Computed values

FePtNi<sub>2</sub> in Pmm2, #25, -0.75% [100] uniaxial strain by DFT (PBEsol) → cell volume per atom 12.0 A^3/atom
TiMoN<sub>2</sub> in P-3m1, #164 by vdW-DF2 → cell volume per atom 10.6 A^3/atom
sulfur in P3<sub>2</sub>21, #154 by PET-OMat-S+D3(BJ) (machine-learned potential) → cell volume per atom 23.0 A^3/atom; vs experiment: S (Fddd): volume = 25.76 Å³/atom (298 K, diffraction)
Sn<sub>2</sub>GeSiO<sub>8</sub> in P2, #3 by DFT (r2SCAN) → cell volume per atom 10.0 A^3/atom
ZrTa in R-3m, #166 by DFT (PBEsol) → cell volume per atom 19.9 A^3/atom
V in Im-3m, at 20 GPa by r2SCAN+rVV10 → cell volume per atom 12.1 A^3/atom; vs experiment: V (Im-3m) at ambient pressure: volume = 13.88 Å³/atom (diffraction)
Nb<sub>6</sub>Zn<sub>7</sub> in R-3m, #166, biaxially strained by -4.5% in the (0001) plane by DFT (LDA) → cell volume per atom 13.9 A^3/atom
tantalum diselenide in P6<sub>3</sub>/mmc, #194 by optB88-vdW → cell volume per atom 23.1 A^3/atom; vs experiment: volume = 21.58 Å³/atom (diffraction)
tetragonal silicon disulfide, biaxially strained by +1.5% in the (001) plane by PBE+D3(BJ) → cell volume per atom 21.2 A^3/atom; vs experiment: unstrained SiS2 (I-42d): volume = 21.34 Å³/atom (diffraction)
HfGeSi2O8 in P3m1 by PET-OMAD-S (machine-learned potential) → cell volume per atom 20.7 A^3/atom
LaSc<sub>2</sub>S<sub>4</sub>I in P4/mmm, #123 by PET-MAD-S 1.6 (machine-learned potential) → cell volume per atom 31.0 A^3/atom
Mg<sub>3</sub>ZnO<sub>4</sub> in P4/mmm, #123 by PET-MAD-S 1.6 (machine-learned potential) → cell volume per atom 9.4 A^3/atom
SnSiO<sub>4</sub> in Cmmm, #65 by AM05 → cell volume per atom 10.1 A^3/atom
ScGa<sub>2</sub>AlO<sub>6</sub> in Cm, #8, biaxially strained by +4.5% in the (001) plane by DFT (LDA) → cell volume per atom 11.1 A^3/atom
Pd in Fm-3m, -3% biaxial strain in the (110) plane by DFT (PBE) → cell volume per atom 15.1 A^3/atom; vs experiment: unstrained Pd (Fm-3m): volume = 14.75 Å³/atom (diffraction)
WVO<sub>4</sub> in P2<sub>1</sub>/c, #14, spins antiparallel between neighbouring (001) planes by DFT (PBE) → cell volume per atom 10.9 A^3/atom
CdMgTe<sub>2</sub> in R3m, #160 by DFT (PBEsol) → cell volume per atom 33.8 A^3/atom
Bi in Im-3m by MS2 → cell volume per atom 29.7 A^3/atom; vs experiment: Bi (R-3m): volume = 34.99 Å³/atom (4 K, diffraction)
rock-salt aluminum antimonide in Fm-3m, #225 by DFT (r2SCAN) → cell volume per atom 23.5 A^3/atom; vs experiment: AlSb (F-43m): volume = 28.86 Å³/atom (diffraction)
Cd<sub>6</sub>S<sub>5</sub>Te in P3m1, #156 by Stillinger-Weber (force field) → cell volume per atom 26.2 A^3/atom
TaNb4N5 in R-3m, at 3 GPa by DFT (PBE) → cell volume per atom 10.7 A^3/atom
2H-cuprous aluminate, 12 GPa by rigid-ion Morse (force field) → cell volume per atom 9.3 A^3/atom; vs experiment: CuAlO2 (P63/mmc) at ambient pressure: volume = 9.99 Å³/atom (diffraction)
VSn3S8 in P2/m, +0.75% uniaxial strain along [100] by PBE+D3(BJ) → cell volume per atom 21.1 A^3/atom
SnGeF<sub>8</sub> in C2/m, #12, -1% [010] uniaxial strain by MACE-MPA-0+D3(BJ) (machine-learned potential) → cell volume per atom 13.7 A^3/atom